Task: estimate the revTPSS result for tetragonal ordered Zr0.5Ti0.5O2 in I41md (at 9 GPa).
Answer: calculated smallest direct gap 2.654 eV
As measured, Zr0.5Ti0.5O2 (alloy, Pbcn) at ambient pressure has a band gap of 3.65 eV (diffuse reflectance at room temperature).

Task: estimate the HSE06+D3(BJ) result for C23H12F3NO6Se4 in P-1.
Answer: calculated smallest direct gap 1.870 eV and hole mass (harmonic mean over directions) 3.061 m_e

Task: estimate the SCAN0 result for rhombohedral TlSbTe2 in R-3m (at 1.5 GPa).
Answer: calculated smallest direct gap 0.742 eV

Q: What does optB88-vdW give for monoclinic In2ScAlO6 in C2/m?
A: The calculated smallest direct gap is 1.736 eV.

Task: estimate the HSE03 result for monoclinic MgSc2Se2Te2 in C2.
Answer: calculated smallest direct gap 2.291 eV and hole mass (harmonic mean over directions) 1.529 m_e

Task: estimate the DFT-PBEsol result for tetragonal Pb2ZrO4 in I4/mmm (on the lattice of Ba2ZrO4).
Answer: calculated smallest direct gap 1.801 eV

Task: estimate the hybrid DFT (HSE06) result for tetragonal ordered AlAs0.8Sb0.2 in I-4.
Answer: calculated smallest direct gap 2.400 eV and hole mass (harmonic mean over directions) 0.248 m_e

Q: What does DFT (r2SCAN) give for Ag2GeS3 in Cmc21 (-3.6% uniaxial strain along [010], other dimensions held)?
A: The calculated smallest direct gap is 1.135 eV.
When unstrained Ag2GeS3 (Cmc21) is measured, the smallest direct gap is 2.13 eV (powder, UV-vis diffuse reflectance).

Task: estimate the TASK result for Na2Se5 in C2/m (+0.75% shear strain between [001] and [010]).
Answer: calculated smallest direct gap 1.419 eV

Q: What does hybrid DFT (HSE06) give for monoclinic Pt2AgS4 in P2/m?
A: The calculated smallest direct gap is 1.617 eV.

Q: What does DD-r2SCANH give for monoclinic K2RuO2F4 in C2/m?
A: The calculated smallest direct gap is 5.623 eV.

Q: What does r2SCAN+D3(BJ) give for 1T-ZrSe2 in P-3m1 (at 0.5 GPa)?
A: The calculated smallest direct gap is 1.286 eV.
In experiments on ZrSe2 (P-3m1) at ambient pressure, the smallest direct gap is 1.61 eV.

Q: What does DD-PBE0 give for triclinic InAu3O6 in P-1?
A: The calculated smallest direct gap is 2.289 eV.

Q: What does hybrid DFT (HSE06) give for rhombohedral MgPb5Se6 in R32?
A: The calculated smallest direct gap is 1.749 eV.

Q: What does hybrid DFT (HSE06) give for Ag3AuCd2O8 in P-1?
A: The calculated smallest direct gap is 2.136 eV.

Task: estimate the hybrid DFT (HSE06) result for rhombohedral NaCdI3 in R-3.
Answer: calculated smallest direct gap 3.566 eV